{"compound": "potassium iodate", "space_group": "Pc", "method": "r²SCAN", "mean atomic volume [Å^3/atom]": 18, "measured": "KIO3 (P1): volume 17.78 Å³/atom (diffraction)"}
{"compound": "WZr₂C₂P", "space_group": "P3m1", "method": "r²SCAN", "mean atomic volume [Å^3/atom]": 14}
{"compound": "TaMo", "space_group": "P4/nmm", "method": "r²SCAN", "mean atomic volume [Å^3/atom]": 17}
{"compound": "YPtZn", "space_group": "Pnma", "method": "r2SCAN+rVV10", "mean atomic volume [Å^3/atom]": 19}